rVV10 run on Hf3SSeTe4 (P3m1) finished: DOS within ~0.4 eV of EF = 0.236 states/eV per atom
r2SCAN run on trigonal Sr₆RhGa₂ (P31m, trigonal), neutral vacancy on the Sr sublattice (V(Sr)) (11-fold site), 27 atoms/cell finished: DOS within ~0.4 eV of EF = 0.675 states/eV per atom
r2SCAN+SOC run on tetragonal CuGaSiSe₄ (I-4, tetragonal), substitutional Cd impurity at the Ga site (Cd(Ga)), 1/5 substitution finished: substitution energy E_sub = 0.8 eV
r2SCAN+rVV10 run on Cd4SeSPo2 (I-4) finished: calculated energy gap = 0.3 eV
vdW-DF-cx run on β-TiCu₄, (001) facet, 6.4 Å slab finished: DOS within ~0.2 eV of EF = 0.542 states/eV per atom
r2SCAN+rVV10 run on rhombohedral potassium sulfhydrate (KHS) (R3m, rhombohedral), (11-20) facet, 7.4 Å slab finished: valence band maximum below the vacuum level = 5.0 eV
MACE-MPA-0 (machine-learned potential) run on tetragonal SrCa₂Zn₃ (P4/mmm, tetragonal), (101) facet, 10.5 Å slab finished: surface formation energy = 0.6 J m⁻²
SevenNet-0+D3(BJ) (machine-learned potential) run on Ga2SeS (R3m), sheet, 2 layers finished: cleavage energy = 0.3 J m⁻²
WC run on monoclinic Pd₄AuSn (C2/m, monoclinic), (110) facet, 14.2 Å slab (remark: doubtful: it includes the strain energy of another functional's geometry) finished: surface formation energy = 1.6 J m⁻²
r2SCAN run on orthorhombic CaAs₂ (Pnma, orthorhombic), (001) facet, 20.7 Å slab (remark: doubtful) finished: workfunction = 3.5 eV
PBEsol run on tetragonal K₂MgGeS₄ (I-42m, tetragonal) (remark: without LO-TO splitting) finished: ω_max(Γ) = 391 cm-1
r2SCAN run on tetragonal Fe₂PtB₂ (P4/mbm, tetragonal) finished: density = 10.90 g/cm3, ⟨dNN⟩ = 2.063 Å, a-axis length = 5.580 Å, lattice parameter c = 3.214 Å, average bond length from Pt to its 4 closest atoms = 2.251 Å
PBEsol run on hexagonal perovskite Ba₅Nb₄O₁₅ finished: average volume per atom = 14 Å3/atom; vs experiment: volume = 14.28 Å³/atom (298 K, diffraction)
PBEsol run on rhombohedral Sc₄Cu₂ZnAl (R-3m, rhombohedral), (11-20) facet, 7.0 Å slab finished: workfunction = 3.9 eV
r2SCAN+D3(BJ)-ATM run on tetragonal TiNbV (P4/nmm, tetragonal), neutral interstitial O atom (Oᵢ), vs. pure elements, 24 atoms/cell finished: defect formation energy = -3.4 eV
PBEsol run on orthorhombic BaCu₂Si (Pmmn, orthorhombic), (100) facet, 12.5 Å slab finished: surface formation energy = 1.0 J m⁻²